{"compound": "Ba2SrSeO6", "space_group": "Fm-3m", "system": "(110)-oriented surface, 8.8 Å film", "method": "r2SCAN+SOC", "IP [eV]": 4.91}
{"compound": "InAlS2", "space_group": "C2", "system": "(100)-oriented surface, 10.0 Å film", "method": "HSE", "IP [eV]": 4.97}
{"compound": "PtTeSe4", "space_group": "P-1", "system": "two-dimensional (2D) nanosheet, 3 layers", "method": "TM", "IP [eV]": 5.10}
{"compound": "In5As4Sb", "space_group": "Imm2", "system": "(100)-oriented surface, 6.6 Å film", "method": "HISS+SOC", "IP [eV]": 5.39}
{"compound": "calcium metavanadate", "space_group": "C2/c", "system": "(010)-oriented surface, 9.8 Å film", "method": "HSE12", "IP [eV]": 9.29}
{"compound": "Cd3Zn2Te5", "space_group": "I-4m2", "system": "(100)-oriented surface, 4.5 Å film", "method": "GGA-PBEsol", "IP [eV]": 5.30}
{"compound": "SnTeS4", "space_group": "P2/m", "system": "two-dimensional (2D) nanosheet, 2 layers", "method": "rVV10", "IP [eV]": 6.25}
{"compound": "YAlN2", "space_group": "Pna21", "system": "(100)-oriented surface, 11.9 Å film", "method": "r²SCAN", "IP [eV]": 3.22}
{"compound": "LaAgOSe", "space_group": "P4/nmm", "system": "(100)-oriented surface, 6.1 Å film", "method": "r²SCAN", "IP [eV]": 3.70}
{"compound": "Rb2Cu2HfTe4", "space_group": "C2/m", "system": "(110) surface, 11.9 Å film", "method": "GGA-PBEsol", "IP [eV]": 4.14}
{"compound": "scheelite-type ScVO4", "space_group": "I41/a", "system": "(001) surface, 5.3 Å film", "method": "HISS", "IP [eV]": 9.68}
{"compound": "lacunar spinel V4GaSe8", "space_group": "F-43m", "system": "(001) surface, 10.0 Å film", "method": "HISS", "remark": "doubtful: this k-mesh is coarse for a metal", "IP [eV]": 6.61}
{"compound": "GaAl3N2P2", "space_group": "P3m1", "system": "(11-20)-oriented surface, 5.2 Å film", "method": "HISS", "IP [eV]": 6.18}
{"compound": "Al2GeTe", "space_group": "I-42d", "system": "(110) surface, 10.5 Å film", "method": "SCAN", "IP [eV]": 4.98}
{"compound": "zirconium diselenide", "space_group": "P63mc", "system": "two-dimensional (2D) nanosheet, 4 layers", "measured": "ZrSe2 (P-3m1): ionisation energy 6.12 eV (single crystal, (001) face, photoemission)", "method": "r2SCAN+rVV10", "remark": "doubtful", "IP [eV]": 6.00}
{"compound": "SrMnZrN3", "system": "(110) slab, about 9 Å thick (on the ordered crystal's own axes)", "method": "GGA-PBEsol", "IP [eV]": 3.04}
{"compound": "SnPtO4", "system": "neutral vacancy on the O sublattice (next to 2 Pt and 1 Sn) in a sheet, 36-atom cell", "method": "r2SCAN+D3(BJ)-ATM", "remark": "doubtful", "IP [eV]": 7.49}
{"compound": "InAlN2", "space_group": "Pna21", "system": "(010)-oriented surface, 13.3 Å film", "method": "HSEsol", "IP [eV]": 6.26}
{"compound": "HfZr2S3Se3", "space_group": "Cm", "system": "two-dimensional (2D) nanosheet, 1 layer", "method": "r2SCAN+D3(BJ)", "remark": "doubtful", "IP [eV]": 6.14}
{"compound": "KTO", "space_group": "R-3", "system": "(10-11)-oriented surface, 13.6 Å film", "method": "GGA-PBEsol", "IP [eV]": 5.99}
{"compound": "RbScHgBr6", "space_group": "P312", "system": "(11-20)-oriented surface, 10.6 Å film", "method": "GGA-PBEsol", "IP [eV]": 6.84}
{"compound": "Fr4OCl2", "space_group": "I4/mmm", "system": "(100) surface, 5.8 Å film", "method": "N12", "IP [eV]": 1.97}
{"compound": "In2GaP2Sb", "space_group": "Cm", "system": "(010)-oriented surface, 8.4 Å film", "method": "SCAN+rVV10", "IP [eV]": 5.13}
{"compound": "SrGaN", "space_group": "P4/nmm", "system": "(100)-oriented surface, 3.8 Å film", "method": "HSEsol", "remark": "doubtful: this k-mesh is coarse for a metal", "IP [eV]": 2.75}
{"compound": "Re2SeTe3", "space_group": "P-1", "system": "two-dimensional (2D) nanosheet, 2 layers", "method": "r2SCAN+D3(BJ)", "IP [eV]": 4.88}
{"compound": "Pt3PdSe8", "system": "sheet", "method": "r2SCAN+rVV10", "IP [eV]": 5.89}
{"compound": "In2AsBi", "space_group": "I-42d", "system": "(110)-oriented surface, 4.6 Å film", "method": "r²SCAN", "IP [eV]": 4.90}
{"compound": "lanthanum diarsenide", "space_group": "P21/c", "system": "(001)-oriented surface, 10.2 Å film", "method": "HSE", "IP [eV]": 3.79}
{"compound": "BeTlBr3", "space_group": "C2/m", "system": "(001)-oriented surface, 5.4 Å film", "method": "DFT-LDA", "IP [eV]": 6.64}
{"compound": "MgZn2SSe2", "space_group": "P3m1", "system": "(11-20)-oriented surface, 6.0 Å film", "method": "GGA-PBEsol", "IP [eV]": 5.82}
{"compound": "antimony sulfide", "system": "neutral vacancy on the S sublattice (3-fold site) in a sheet, 30-atom cell", "method": "HSE06@PBE", "remark": "doubtful", "IP [eV]": 5.37}
{"compound": "KAs", "space_group": "P212121", "system": "(001)-oriented surface, 11.5 Å film", "method": "r2SCAN+D3(BJ)", "IP [eV]": 1.98}